Calculated properties

Task: estimate the a learned potential, on a structure that the potential relaxed and DFT didn't result for SnF2 (Pmn21).
Answer: volume of the MLFF-optimized structure without DFT optimization 16.84 Å^3/atom, MLFF formation energy E_form of the MLFF-optimised structure without DFT re-optimisation -2.300 eV per atom and ML-potential decomposition energy (negative if stable, structure relaxed by the potential and not by DFT) 67 meV/atom
In experiments on SnF2 (P212121), the volume is 18.11 Å³/atom (diffraction). In experiments on SnF2 (monoclinic, C2/c), the formation enthalpy is -649 kJ/mol.

Q: What does HSE give for Mg2NbN3 (Cc)?
A: The calculated minimum vertical gap between the valence and conduction bands is 2.61 eV.

Q: What does DD-r²SCANH with spin-orbit coupling give for monoclinic LuBaLiS3 (C2/m)?
A: The calculated band-gap energy is 3.22 eV.

Q: What does r²SCAN give for ZrCuSb (P63/mmc)?
A: The mass per unit volume is 8.00 g cm⁻³, the signed distance to the hull of all other phases (positive above) is 117 meV/atom, the cohesive energy E_c is 4.47 eV per atom and the total density of states (TDOS) at E_F is 0.27 per eV per atom.

Q: What does r²SCAN give for Lu4Pt3 (P4/mmm)?
A: The bandwidth of hyperbolic dispersion is 0.00 eV, the chroma is 25, the L* is 83, the CIE a* is -7, the CIE b* is 25 and the lowest of the three principal plasma energies is 4.58 eV.

Q: What does HSE give for orthorhombic NbCl2F2 (Immm)?
A: The calculated band-gap energy is 2.93 eV.

Task: estimate the r²SCAN result for tetragonal Pt2CaGe2 (I4/mmm).
Answer: atomic volume 19.0 Å^3/atom

Task: estimate the r²SCAN result for cubic InNi3N (Pm-3m).
Answer: α_V K_T (r2SCAN, 300 K) 6.66 MPa/K

Task: estimate the r²SCAN result for high-pressure Ama2 LiBH4.
Answer: magnetization M 0.00 μB per atom

Task: estimate the r²SCAN result for LiBiSb (F-43m) (wavelength: 250, thickness: 10).
Answer: lowest of the three principal plasma energies 10.38 eV, lowest plasmon energy ħω_pl 4.77 eV, width of the transparency window above the lowest plasmon 0.35 eV, reflectance R at λ = 250 nm 3 %, −ε_1/ε_2 at 250 nm 0.00 and L* 98

Task: estimate the r²SCAN result for tetragonal BaB2S4 (P4/nbm).
Answer: mass per unit volume 3.16 g cm⁻³, signed distance to the hull of all other phases (positive above) 30 meV/atom and cohesive energy E_c 4.87 eV per atom

Task: estimate the r²SCAN+rVV10 result for cubic Sn3LiSe4 (Pm-3m).
Answer: mass per unit volume 5.75 g cm⁻³, signed distance to the hull of all other phases (positive above) 34 meV/atom, cohesive energy E_c 3.47 eV per atom and total density of states (TDOS) at E_F 0.27 per eV per atom

Task: estimate the Boltzmann equation in PET-OMat, on a structure that the potential relaxed and DFT didn't result for rhombohedral LuSmS2F2 (R-3m) (temperature: 300).
Answer: MLIP-BTE ⟨κ_lat⟩ at 300 K 5.79 W/m-K, MLIP-BTE lattice thermal conductivity κ_L in the best-conducting direction at 300 K 6.37 W/m-K, Boltzmann-transport lattice thermal conductivity κ_l along the poorest-conducting direction at 300 K from a machine-learned force field 4.64 W/m-K, ratio of largest to smallest principal lattice thermal conductivity at 300 K from the phonon Boltzmann equation with a machine-learnt potential 1.37, κ_L,avg (300 K, isotopically pure, BTE, MLIP) 5.82 W/m-K and average phonon linewidth-to-frequency ratio at 300 K from the Boltzmann transport equation with a machine-learned interatomic potential 3.0 %

Task: estimate the Boltzmann equation in PET-MAD (on a structure that the potential relaxed and DFT didn't) result for ZrGe2PoO8 (I-4) (temperature: 300).
Answer: MLIP-BTE ⟨κ_lat⟩ at 300 K 4.50 W/m-K, MLIP-BTE lattice thermal conductivity κ_L in the best-conducting direction at 300 K 5.10 W/m-K, Boltzmann-transport lattice thermal conductivity κ_l along the poorest-conducting direction at 300 K from a machine-learned force field 3.30 W/m-K, ratio of largest to smallest principal lattice thermal conductivity at 300 K from the phonon Boltzmann equation with a machine-learnt potential 1.55, κ_L,avg (300 K, isotopically pure, BTE, MLIP) 4.50 W/m-K and average phonon linewidth-to-frequency ratio at 300 K from the Boltzmann transport equation with a machine-learned interatomic potential 1.9 %

Q: What does r²SCAN, of the electrons alone, at long wavelengths give for orthorhombic OsAsP (Pmn21)?
A: The refractive index n is 4.130 and the birefringence is 0.508.

Task: estimate the r²SCANh result for rhombohedral CsF3 (R-3m).
Answer: calculated band-gap energy 3.98 eV

Q: What does r²SCAN give for tetragonal SnIn2Ca (P4/mmm) (wavelength: 499, thickness: 10)?
A: The CIE b* is 1, the chroma is 1, the flat-surface solar absorptance is 19 %, the visible light transmission (VLT) at 10 nm film thickness is 22 %, the bandwidth of hyperbolic dispersion is 0.00 eV and the 499 nm reflectivity contrast between light polarizations is 4 points.

Q: What does r²SCAN give for Ca2ScTaO6 (R3)?
A: The magnetization M is 0.00 μB per atom.

Q: What does optB86b-vdW give for orthorhombic BiNH2S (Immm)?
A: The ΔH_f is -0.19 eV per atom.

Task: estimate the r²SCAN result for orthorhombic In2Tl2Dy (Cmmm).
Answer: ΔH_f -0.31 eV per atom

Task: estimate the isotropic Eliashberg theory in r²SCAN result for cubic RhCaH3 (Pm-3m).
Answer: isotropic Eliashberg T_c (r2SCAN) 0.0 K

Q: What does r²SCAN give for tetragonal YTeCl (P4/nmm)?
A: The atomic volume is 25.5 Å^3/atom.

Task: estimate the r²SCAN result for LaPO4 (I41/a).
Answer: ΔH_f -3.24 eV per atom
In the lab, LaPO4 (P21/c) shows a formation enthalpy of -1994 kJ/mol (powder, 298 K, oxide melt solution calorimetry).

Task: estimate the HSE result for cubic WMgSr2O6 (Fm-3m).
Answer: calculated minimum vertical gap between the valence and conduction bands 4.42 eV
Measurements on WMgSr2O6 (I4/m) find an optical gap of 3.6 eV (onset of absorption, approximate).